Computed values

Nb2Ti3V4 in P-3m1, trigonal, +1% (0001) biaxial strain by r2SCAN meta-GGA → unit-cell parameter a 4.715 angstrom, unit cell dimension c 7.356 angstrom, theoretical density 6.251 g/cm³, mean nearest-neighbour (NN) spacing 2.341 angstrom, shortest V–neighbor distance in the first coordination shell 2.130 angstrom, maximum distance from V to its first-shell neighbors 2.848 angstrom
C6N4 in P21/c by r2SCAN+D3(BJ) → unit-cell parameter a 6.848 angstrom, b-axis lattice constant 5.970 angstrom, unit cell dimension c 9.377 angstrom, theoretical density 1.435 g/cm³, mean nearest-neighbour (NN) spacing 1.200 angstrom, β (conventional cell) 129.3 °; vs experiment: b = 6.214 Å (295 K, diffraction, on the paper's own axes)
U2N3I3 in Pm, monoclinic by rVV10 → unit-cell parameter a 6.224 angstrom, b-axis lattice constant 3.718 angstrom, unit cell dimension c 8.338 angstrom, theoretical density 7.872 g/cm³, mean nearest-neighbour (NN) spacing 2.574 angstrom, β (conventional cell) 100.7 °
CsKNa2Mg4P4 in I4mm by r2SCAN meta-GGA → unit-cell parameter a 6.166 angstrom, unit cell dimension c 16.17 angstrom, theoretical density 2.373 g/cm³, mean nearest-neighbour (NN) spacing 2.837 angstrom
orthorhombic La2CuO4 by DFT (PBEsol) → unit-cell parameter a 5.261 angstrom, b-axis lattice constant 13.00 angstrom, unit cell dimension c 5.466 angstrom, theoretical density 7.204 g/cm³, mean nearest-neighbour (NN) spacing 2.137 angstrom; vs experiment: a = 5.352, b = 13.157, c = 5.4 Å (diffraction, on the paper's own axes), density 7.03 g/cm³ (single crystal, annealed in N2)
MoPtGa in Cmmm, orthorhombic, uniaxial strain ∥ [100]: -1% by r2SCAN meta-GGA → unit-cell parameter a 3.838 angstrom, b-axis lattice constant 11.79 angstrom, unit cell dimension c 4.041 angstrom, theoretical density 13.10 g/cm³, mean nearest-neighbour (NN) spacing 2.606 angstrom, shortest Mo–neighbor distance in the first coordination shell 2.511 angstrom
B3P2As in Pmm2, at 4 GPa by DFT (PBEsol) → unit-cell parameter a 3.230 angstrom, b-axis lattice constant 9.692 angstrom, unit cell dimension c 4.570 angstrom, theoretical density 3.930 g/cm³, mean nearest-neighbour (NN) spacing 1.958 angstrom, shortest B–neighbor distance in the first coordination shell 1.933 angstrom
Cr2Co3Cu in P4/mmm, tetragonal by DFT (PBEsol) → unit-cell parameter a 2.466 angstrom, unit cell dimension c 10.39 angstrom, theoretical density 9.050 g/cm³, mean nearest-neighbour (NN) spacing 2.425 angstrom
NaYbO2 in R-3m, rhombohedral by HSE06 hybrid DFT → unit-cell parameter a 3.316 angstrom, unit cell dimension c 16.48 angstrom, theoretical density 7.236 g/cm³, mean nearest-neighbour (NN) spacing 2.296 angstrom; vs experiment: a = 3.345, c = 16.459 Å (10 K, synchrotron powder X-ray diffraction)
C18H14N2S4 in P21/c, monoclinic, +0.5% (100) biaxial strain by r2SCAN+D3(BJ) → unit-cell parameter a 8.411 angstrom, b-axis lattice constant 12.87 angstrom, unit cell dimension c 7.968 angstrom, theoretical density 1.529 g/cm³, mean nearest-neighbour (NN) spacing 1.250 angstrom, shortest S–neighbor distance in the first coordination shell 1.720 angstrom; vs experiment: C18H14N2S4 (P21/c): a = 8.506, b = 13.054, c = 7.966 Å (295 K, X-ray diffraction, on the paper's own axes)
Fe7InN2 in P4/mmm, tetragonal by DFT (PBEsol) → unit-cell parameter a 3.790 angstrom, unit cell dimension c 7.401 angstrom, theoretical density 8.337 g/cm³, mean nearest-neighbour (NN) spacing 2.018 angstrom
β-Cr2N by r2SCAN meta-GGA → unit-cell parameter a 4.741 angstrom, unit cell dimension c 4.378 angstrom, theoretical density 6.898 g/cm³, mean nearest-neighbour (NN) spacing 1.907 angstrom; vs experiment: a = 4.76, c = 4.438 Å (hexagonal), density 6.51 g/cm³ (hexagonal, theoretical density)
LaYAl2O6 in Imm2, orthorhombic, external pressure of 3 GPa by r2SCAN meta-GGA → unit-cell parameter a 5.271 angstrom, b-axis lattice constant 7.441 angstrom, unit cell dimension c 5.296 angstrom, theoretical density 6.039 g/cm³, mean nearest-neighbour (NN) spacing 1.974 angstrom, shortest La–neighbor distance in the first coordination shell 2.358 angstrom
Ag6InSn in P-6m2, hexagonal by r2SCAN meta-GGA → unit-cell parameter a 5.973 angstrom, unit cell dimension c 4.818 angstrom, theoretical density 9.825 g/cm³, mean nearest-neighbour (NN) spacing 2.945 angstrom
HfFeAl5 in P4/mmm, tetragonal, -1.2% (110) biaxial strain by r2SCAN meta-GGA → unit-cell parameter a 4.074 angstrom, unit cell dimension c 6.570 angstrom, theoretical density 5.624 g/cm³, mean nearest-neighbour (NN) spacing 2.528 angstrom, shortest Al–neighbor distance in the first coordination shell 2.399 angstrom, maximum distance from Al to its first-shell neighbors 2.910 angstrom
Y6As2SbBi3 in C2/m, monoclinic, external pressure of 1 GPa by r2SCAN meta-GGA → unit-cell parameter a 18.84 angstrom, b-axis lattice constant 4.304 angstrom, unit cell dimension c 8.664 angstrom, theoretical density 6.965 g/cm³, mean nearest-neighbour (NN) spacing 2.984 angstrom, shortest Sb–neighbor distance in the first coordination shell 3.041 angstrom
C2H8MgN2O4S2 in P21/c, at 4 GPa by HSE06+D3 → unit-cell parameter a 7.156 angstrom, b-axis lattice constant 9.047 angstrom, unit cell dimension c 6.291 angstrom, theoretical density 1.825 g/cm³, mean nearest-neighbour (NN) spacing 1.140 angstrom, shortest O–neighbor distance in the first coordination shell 0.973 angstrom; vs experiment: C2H8MgN2O4S2 (P21/c): a = 7.869, c = 7.488 Å (diffraction, on the paper's own axes)
MnZnS2 in P3m1, trigonal, ferromagnetic order by r2SCAN meta-GGA → unit-cell parameter a 3.885 angstrom, unit cell dimension c 6.393 angstrom, theoretical density 3.664 g/cm³, mean nearest-neighbour (NN) spacing 2.361 angstrom
LaAgOSe in P4/nmm, tetragonal by DFT (PBEsol) → unit-cell parameter a 4.090 angstrom, unit cell dimension c 9.153 angstrom, theoretical density 7.412 g/cm³, mean nearest-neighbour (NN) spacing 2.550 angstrom; vs experiment: a = 4.125, c = 9.3 Å
Ta5Ru in Cmmm by r2SCAN meta-GGA → unit-cell parameter a 4.579 angstrom, b-axis lattice constant 9.817 angstrom, unit cell dimension c 4.565 angstrom, theoretical density 16.28 g/cm³, mean nearest-neighbour (NN) spacing 2.780 angstrom, shortest Ta–neighbor distance in the first coordination shell 2.774 angstrom
R-Nb2O5 in C2/m, monoclinic, uniaxial strain ∥ [001]: +1.2% by HSE06 hybrid DFT → unit-cell parameter a 12.79 angstrom, b-axis lattice constant 3.808 angstrom, unit cell dimension c 4.014 angstrom, theoretical density 4.514 g/cm³, mean nearest-neighbour (NN) spacing 1.840 angstrom, shortest Nb–neighbor distance in the first coordination shell 1.754 angstrom; vs experiment: unstrained Nb2O5 (phase not stated): density 4.47 g/cm³ (given as specific gravity)
Co5Ge3 in Cmmm, orthorhombic, +1.2% (010) biaxial strain by DFT (PBEsol) → unit-cell parameter a 6.564 angstrom, b-axis lattice constant 7.431 angstrom, unit cell dimension c 3.740 angstrom, theoretical density 9.331 g/cm³, mean nearest-neighbour (NN) spacing 2.403 angstrom, shortest Co–neighbor distance in the first coordination shell 2.332 angstrom
KLuO2 in P63/mmc, hexagonal by HSE06 hybrid DFT → unit-cell parameter a 3.392 angstrom, unit cell dimension c 12.43 angstrom, theoretical density 6.598 g/cm³, mean nearest-neighbour (NN) spacing 2.394 angstrom, shortest K–neighbor distance in the first coordination shell 2.775 angstrom, maximum distance from K to its first-shell neighbors 2.775 angstrom
InMnGaCl6 in P312, no spin by DFT (PBEsol) → unit-cell parameter a 6.162 angstrom, unit cell dimension c 6.716 angstrom, theoretical density 3.400 g/cm³, mean nearest-neighbour (NN) spacing 2.384 angstrom
IrBi2 in C2/m by DFT (PBEsol) → unit-cell parameter a 12.91 angstrom, b-axis lattice constant 4.106 angstrom, unit cell dimension c 5.862 angstrom, theoretical density 13.41 g/cm³, mean nearest-neighbour (NN) spacing 2.771 angstrom, β (conventional cell) 103.6 °
Cd2HfTiO6 in R3, rhombohedral, uniaxial strain ∥ [0001]: +1.5% by HSE06 hybrid DFT → unit-cell parameter a 5.358 angstrom, unit cell dimension c 15.20 angstrom, theoretical density 7.214 g/cm³, mean nearest-neighbour (NN) spacing 2.016 angstrom, shortest Hf–neighbor distance in the first coordination shell 2.018 angstrom, maximum distance from Hf to its first-shell neighbors 2.139 angstrom
Sn2Ge3STe4 in C2/m by r2SCAN meta-GGA → unit-cell parameter a 14.24 angstrom, b-axis lattice constant 4.277 angstrom, unit cell dimension c 10.37 angstrom, theoretical density 6.032 g/cm³, mean nearest-neighbour (NN) spacing 2.888 angstrom, β (conventional cell) 119.5 °
Pb4SnSe2Te3 in Imm2, orthorhombic, +4.5% (010) biaxial strain by HSE06 hybrid DFT → unit-cell parameter a 4.676 angstrom, b-axis lattice constant 6.332 angstrom, unit cell dimension c 23.46 angstrom, theoretical density 7.115 g/cm³, mean nearest-neighbour (NN) spacing 3.065 angstrom, shortest Sn–neighbor distance in the first coordination shell 3.083 angstrom
2H-WTe2, external pressure of 2 GPa by r2SCAN+rVV10 → unit-cell parameter a 3.514 angstrom, unit cell dimension c 13.83 angstrom, theoretical density 9.854 g/cm³, mean nearest-neighbour (NN) spacing 2.716 angstrom, shortest W–neighbor distance in the first coordination shell 2.716 angstrom, maximum distance from W to its first-shell neighbors 2.716 angstrom; vs experiment: WTe2 (Pmn21) at ambient pressure: density 9.43 g/cm³
Fe7Co in Fm-3m by r2SCAN meta-GGA → unit-cell parameter a 7.254 angstrom, theoretical density 7.828 g/cm³, mean nearest-neighbour (NN) spacing 2.565 angstrom
DyCu2Si2 in I4/mmm, tetragonal, uniaxial strain ∥ [001]: -1% by DFT (PBEsol) → unit-cell parameter a 3.938 angstrom, unit cell dimension c 9.834 angstrom, theoretical density 7.530 g/cm³, mean nearest-neighbour (NN) spacing 2.477 angstrom, shortest Cu–neighbor distance in the first coordination shell 2.357 angstrom, maximum distance from Cu to its first-shell neighbors 2.357 angstrom; vs experiment: unstrained DyCu2Si2 (ThCr2Si2 type, I4/mmm): a = 3.965, c = 9.962 Å (powder, 300 K, X-ray diffraction)
Sc4PSeS2 in P2/m, monoclinic, -2% (100) biaxial strain by r2SCAN meta-GGA → unit-cell parameter a 6.568 angstrom, b-axis lattice constant 3.667 angstrom, unit cell dimension c 6.422 angstrom, theoretical density 4.010 g/cm³, mean nearest-neighbour (NN) spacing 2.599 angstrom, shortest Se–neighbor distance in the first coordination shell 2.704 angstrom